Computed values

Within GGA-PBE, SnInAg (P3m1, #156) (remark: without LO-TO splitting) is found to have a highest phonon wavenumber at q = 0 (without LO–TO splitting) of 114 cm^-1.
In the lab, AuRbO2 (Cmcm) shows a volume of 20.89 Å³/atom (diffraction). AuRbO$_2$ (Cmcm, #63) was studied in SevenNet-l3i5+D3(BJ) (machine-learned potential) (remark: doubtful: it relaxed to a cell whose proportions differ from the given one's by over 8%), where its mean atomic volume equals 21.2 Å³/atom.
GaSc$_3$O$_6$ (R3, #146) was studied in optB88-vdW (remark: doubtful: it includes the strain energy of another functional's geometry), where its formation energy per atom equals -3.34 eV atom⁻¹.
As measured, CuTi (amorphous) has a Young's modulus of 98.1 GPa. Within EAM (force field), CuTi (P$\bar{6}$m2, #187) (remark: doubtful: it relaxed to a cell whose proportions differ from the given one's by over 8%) is found to have an isotropic shear modulus μ (Hill approximation) of 33.45 GPa, an E$_{Hill}$ of 89.95 GPa, a C$_{11}$ of 137.1 GPa, a C$_{12}$ of 93.72 GPa, a C$_{13}$ of 55.80 GPa and a C$_{33}$ of 184.6 GPa.
A Te-for-I substitution in PtCs$_2$IBr$_3$ (Amm2, #38) (1 in 4) was studied in r²SCAN+D3(BJ)-ATM, where its total magnetization of the cell equals 1 μ_B and its largest on-site spin moment equals 0.259 μ_B.
Within r²SCAN, the (100) surface plane of SnNiAg$_2$ (Pmn2$_1$, #31) (9.1 Å film) (remark: doubtful: it includes the strain energy of another functional's geometry) is found to have a γ$_{surf}$ of 0.79 J/m².
NiFeB (Fmmm, #69) was studied in LDA, where its density of states within about 0.2 eV of the Fermi energy equals 0.778 states/eV per atom, its spin polarization P close to the Fermi level equals -15.44 % and its largest on-site spin moment equals 1.827 μ_B.
Within LAK, a S-for-N substitution in layered hexagonal AlN (1 in 24) (remark: doubtful: it includes the strain energy of another functional's geometry) is found to have a substitutional energy of 6.69 eV.